DFT results

* HfGe in Cmcm, #63: DFT-r2SCAN resistivity ρ at 300 K 26 micro-ohm cm [observed: HfGe (Pnma): resistivity = 160 μΩ cm (polycrystal, 293 K, four-probe)]